Calculated properties

Compound & Space group & System & Method & Remark & Result & measured \\
\hline
Fe8AuAl & P4/mmm & - & r2SCAN & the magnetic order is undecided & site magnetic moment (max.) 3.05 μB; saturation magnetisation μ_0M_s 1.96 T; abs(P(E_F)) 45 %; energy change from FM to the most stable non-FM ordering 0.0 meV per magnetic atom & - \\
CuAlSi2As4 & I-4 & H interstitial defect & the study of a defect in HSE06 (with r2SCAN's lattice and size correction) & - & HSE06 depth of the defect's deepest level from the nearer band edge 0.68 eV & - \\
LiMgBN2 & I-4m2 & - & HSE06 & - & calculated smallest direct band-gap energy E_g,dir 4.72 eV & - \\
Sc2Al2C3 & R-3m & - & r2SCANh & - & calculated E_gap 0.66 eV & - \\
CsGaTe2 & I4/mcm & - & r2SCAN & - & shear modulus μ 10 GPa; Young's modulus of elasticity 26 GPa & - \\
TlGa2AlAs4 & I-4 & - & HSE06 & - & cell volume per atom 24.5 Å^3/atom & - \\
Mg4Al6O13 & I-43m & - & r2SCAN & - & mass density 2.71 g/cc; E_compound − E_competing phases 116 meV/atom; atomization energy per atom 5.95 eV/atom & - \\
La3TaO7 & Pnma & - & derived from the study of a defect (r2SCAN, against HSE06's band edges), and from the study of self-trapping (r2SCAN, with the carrier's self-interaction removed) & - & ΔE for replacing h⁺ with H⁺ -1.39 eV & - \\
SrPb2TeSe2 & P-3m1 & - & r2SCAN+rVV10 & - & shear modulus μ 28 GPa; Young's modulus of elasticity 70 GPa & - \\
La3Zr4Ti2N9 & C2/m & - & PBEsol & - & mass density 7.26 g/cc; E_compound − E_competing phases 62 meV/atom; density of states at the Fermi energy 0.32 per eV per atom & - \\
MnB31N32 & P-43m & - & HSE06 & - & calculated E_gap 1.60 eV & - \\
cubic yttrium oxide & Ia-3 & - & r2SCAN+rVV10 & - & bulk elastic modulus 152 GPa & bulk modulus = 147 GPa (C-type cubic bixbyite, powder, high-pressure XRD) \\
sodium bismuth sulfide & Cmme & - & r2SCAN+rVV10 & - & E_f -0.90 eV/atom & - \\
CuAl2-type diiron boride & - & (112) slab & r2SCAN & - & surface energy γ 2.63 J m⁻² & - \\
HgCd3Ta4O14 & Pmna & (101) slab & r2SCAN & - & surface energy γ 1.27 J m⁻² & - \\
Ca4NiAu3 & Cm & - & r2SCAN & - & cell volume per atom 24.4 Å^3/atom & - \\
Y12Co35PtB24 & Cmmm & - & r2SCAN & the magnetic order is undecided & site magnetic moment (max.) 0.74 μB; saturation magnetisation μ_0M_s 0.02 T; abs(P(E_F)) 1 % & - \\
calcium cyanamide & R-3m & - & r2SCAN+U ΔSCF, scaled to measurement & - & predicted lowest Ce³⁺ 4f → 5d excitation energy 2.94 eV & - \\
Tl2Ti2O7 & Fd-3m & - & r2SCAN & - & net spin moment 0.00 Bohr magnetons per atom & - \\
PdGaF7 & P21/c & - & r2SCAN+rVV10 & - & calculated smallest direct band-gap energy E_g,dir 0.83 eV & - \\
Hf2Te & C2/m & - & r2SCAN & - & E_f -0.56 eV/atom & - \\
Ba2MgB6O12 & R-3 & - & r2SCAN & - & net spin moment 0.00 Bohr magnetons per atom & - \\
Y2Te2S & R-3m & - & rev-vdW-DF2 & - & cell volume per atom 29.8 Å^3/atom & - \\
TaTeSe & C2/m & - & r2SCAN+D4 & - & cell volume per atom 24.7 Å^3/atom & - \\